Calculated properties

GGA-PBEsol run on hexagonal close-packed rhenium, +1.2% biaxial strain in the (0001) plane (remark: without LO-TO splitting) finished: highest phonon wavenumber at q = 0 (without LO–TO splitting) = 111 cm⁻¹
GGA-PBEsol run on hexagonal-diamond Ge (space group P63/mmc), started as lonsdaleite (remark: without LO-TO splitting) finished: highest phonon wavenumber at q = 0 (without LO–TO splitting) = 285 cm⁻¹; vs lab value: highest zone-centre phonon 299 cm⁻¹ (4-layer polytype, powder, Raman)
GGA-PBEsol run on tetragonal hafnium silicon telluride (space group P4/nmm, no. 129) (remark: without LO-TO splitting) finished: highest phonon wavenumber at q = 0 (without LO–TO splitting) = 322 cm⁻¹
GGA-PBE run on zinc(II) selenide, +1.6% biaxial strain in the (001) plane (remark: without LO-TO splitting) finished: highest phonon wavenumber at q = 0 (without LO–TO splitting) = 208 cm⁻¹; vs lab value: unstrained ZnSe (zinc blende, F-43m): highest zone-centre phonon 205 cm⁻¹ (powder, 300 K, Raman scattering)
PET-OMAD-S (machine-learned potential) run on tetragonal TiAlN2 (space group I-42d, no. 122) (remark: without LO-TO splitting) finished: highest phonon wavenumber at q = 0 (without LO–TO splitting) = 632 cm⁻¹
GGA-PBEsol run on CuAl2-type dichromium boride (remark: without LO-TO splitting) finished: highest phonon wavenumber at q = 0 (without LO–TO splitting) = 667 cm⁻¹
DFT-LDA run on AlSb (space group F-43m) (remark: without LO-TO splitting) finished: highest phonon wavenumber at q = 0 (without LO–TO splitting) = 316 cm⁻¹; vs lab value: highest zone-centre phonon 319 cm⁻¹ (infrared reststrahlen reflectivity)
r²SCAN run on trigonal TiNbC (space group P3m1, no. 156) (remark: without LO-TO splitting) finished: highest phonon wavenumber at q = 0 (without LO–TO splitting) = 612 cm⁻¹
GGA-PBE run on rock salt potassium fluoride, at 5 GPa (remark: without LO-TO splitting) finished: highest phonon wavenumber at q = 0 (without LO–TO splitting) = 227 cm⁻¹; vs lab value: KF (Fm-3m) at ambient pressure: highest zone-centre phonon 185.8 cm⁻¹
PET-OMat-S (machine-learned potential) run on cubic Mo3Al (space group Pm-3m, no. 221) (remark: without LO-TO splitting) finished: highest phonon wavenumber at q = 0 (without LO–TO splitting) = 328 cm⁻¹
SevenNet-l3i5 (machine-learned potential) run on cubic HfPtSi (space group F-43m, no. 216) (remark: without LO-TO splitting) finished: highest phonon wavenumber at q = 0 (without LO–TO splitting) = 232 cm⁻¹
GGA-PBEsol run on CoCuAl2 (space group Fm-3m) (remark: without LO-TO splitting) finished: highest phonon wavenumber at q = 0 (without LO–TO splitting) = 331 cm⁻¹